Na3Sr2YbBi3 in Amm2 / r2SCAN+rVV10 / mean atomic volume 31.7 Å³/atom
orthorhombic LaCu2In in Pmma / r²SCAN / mean atomic volume 20.7 Å³/atom [experiment: LaCu2In (Fm-3m): volume = 20.04 Å³/atom (diffraction)]
orthorhombic SrCe2ZnN4 in Cmcm / r²SCAN / mean atomic volume 15.6 Å³/atom
ZnRh5S8 in F-43m / r²SCAN / mean atomic volume 17.4 Å³/atom
Zr6PdIn2 in P-62m / r²SCAN / mean atomic volume 22.2 Å³/atom
triclinic C14H21NO4 in P-1 / r2SCAN+rVV10 / mean atomic volume 8.3 Å³/atom
trigonal La3Ag2Al in P-3m1 / r²SCAN / mean atomic volume 28.0 Å³/atom
VHTe2 in R3m / r2SCAN+rVV10 / mean atomic volume 18.8 Å³/atom
monoclinic C16H14BaO8 in C2/c / r2SCAN+rVV10 / mean atomic volume 10.4 Å³/atom
hexagonal Sc3RhPdPtGa3 in P-6 / r²SCAN / mean atomic volume 17.0 Å³/atom
rhombohedral Ac4Ir2Se in R-3m / r2SCAN+rVV10 / mean atomic volume 33.4 Å³/atom
triclinic V2O3F3 in P1 / r2SCAN+U / mean atomic volume 12.4 Å³/atom
monoclinic Zn2NiF6 in C2/m / r2SCAN+U / mean atomic volume 12.0 Å³/atom
tetragonal Pt3Ag2 in I4/mmm / r²SCAN / mean atomic volume 16.0 Å³/atom
tetragonal MgPd14Sn in P4/mmm / r²SCAN / mean atomic volume 15.2 Å³/atom
monoclinic EuHAsO4 in P2/c / r²SCAN / mean atomic volume 12.3 Å³/atom